compound	space group	case	observed	theory	remark	result
PtNi₄ intermetallic	I4/m	(110) face, d_slab = 8.0 Å	-	DFT (r2SCAN)	-	electron work function 4.36 eV
CuAsO₄	C2/c	neutral copper vacancy, 36-site supercell	-	DFT (PBEsol)	-	total magnetization of the cell 2.997 μ_B; highest spin moment of any atom 0.557 μ_B
Ni₃MnBa₄As₄N₂	P1	-	-	DFT (PBEsol)	doubtful: the cell and its end members may not have kept one structure	mixing energy relative to Ba₂Ni₂As₂N and Ba₂Mn₂As₂N in the C2/m structure -30.12 meV atom⁻¹
α-Sr2VO4	I4/mmm	(100) surface, 3.8 Å film	Sr2VO4 (I4/mmm): band gap = 0.2 eV (film, optical conductivity)	hybrid DFT (HSE06)	doubtful	calculated band gap Eg 1.59 eV
Mg₅Ga₄Al₄ intermetallic	I4/m	(100) face, d_slab = 7.7 Å	-	DFT (PBEsol)	-	calculated band gap Eg 0.00 eV
YRuSi	Pnma	(010) surface, 6.4 Å film	-	DFT (PBEsol)	-	γ_surf 1.83 J/m²
AsNbO₄	P1̄	-	-	HISS+SOC	-	average electron effective mass 2.15 mₑ
BaPtAl₂ intermetallic	R3m	-	-	DFT (PBEsol)	without LO-TO splitting	maximum zone-center phonon frequency (no LO-TO splitting) 353 1/cm
Fe2CuAl2Ga	I4/mmm	-	-	DFT (PBEsol)	-	calculated density 6.854 g/cm3; mean nearest-neighbour (NN) spacing 2.464 Å; cell parameter a 4.123 Å; length of lattice vector c 17.04 Å; average distance between Al and its 14 nearest neighbours 2.666 Å; average distance between Ga and its 14 nearest neighbours 2.679 Å
Sc2In4Te5S3	Pm	-	-	r²SCAN+D3(BJ)	-	mean atomic volume 30.1 Å3/atom
Eu	P6₃/mmc	-	Eu (bcc, Im-3m): ordered moment = 5.9 μB (for Eu, neutron diffraction)	MS-PBEl	-	DOS near EF (about ±0.2 eV) 1.914 states/eV per atom; mean magnitude of the group velocity on the Fermi surface 2.452 10⁵ m/s; spin polarization near EF 44.88 %; highest spin moment of any atom 6.892 μ_B
FeSnPb2O6	R3	-	-	rVV10	-	net magnetization 0.20 μB/atom
Zn₂SiF₈	C2/m	-	-	PET-MAD-S 1.6+D3(BJ) (machine-learned potential)	-	E_form -2.94 eV per atom
Sc₃Ti₅N₈ (scandium titanium nitride)	R3̄m	neutral titanium antisite on the scandium site, 32-site supercell	-	DFT (PBEsol)	-	DOS near EF (about ±0.4 eV) 0.364 states/eV per atom
Ti₂CuH₂ (titanium copper hydride)	I4/mmm	(100) face, d_slab = 4.7 Å	-	DFT (r2SCAN)	-	electron work function 3.62 eV
FeCo₅Al₄ intermetallic	P4/mmm	-	-	PET-OMat-S (machine-learned potential)	-	bulk modulus B 172 GPa
HfNbSn intermetallic	I4/mmm	-	-	rMS-RPBEl	doubtful: it includes the strain energy of another functional's geometry	E_form -0.36 eV per atom
SnSi₆C₇	R3	-	-	DFT (PBEsol)	-	Hill-averaged shear modulus GH 166.1 GPa; polycrystalline Young's modulus (Hill) 393.2 GPa; c11 459.1 GPa; c12 96.92 GPa
NaMg₂AlS₄ (sodium magnesium aluminum sulfide)	I4̄2m	neutral sodium vacancy, 64-atom cell, chemical potentials of the pure elements	-	PET-OMat-S (machine-learned potential)	-	energy of formation 2.34 eV
Rh₂O₃ (rhodium oxide)	Pbcn	-	-	CHGNet 0.3.0 (machine-learned potential)	-	mean atomic volume 10.6 Å3/atom
Cd₃CoO₄ (cadmium cobalt oxide)	Pm3̄m	-	-	WC	not the ground state; doubtful: it includes the strain energy of another functional's geometry	mixing energy relative to CdO and CoO in the Fm3̄m structure 123.0 meV atom⁻¹
PtPdSi₂ (platinum palladium silicide)	Pmc2₁	(010) face, d_slab = 18.0 Å	-	DFT (r2SCAN)	-	electron work function 4.79 eV
CaY2Te3	P-3m1	(11-20) surface, 8.7 Å film	-	DFT (r2SCAN)	-	electron work function 2.92 eV
Fe₅Pt₃Pd₂ intermetallic	P4/mmm	-	-	DFT (PBEsol)	without LO-TO splitting	maximum zone-center phonon frequency (no LO-TO splitting) 265 1/cm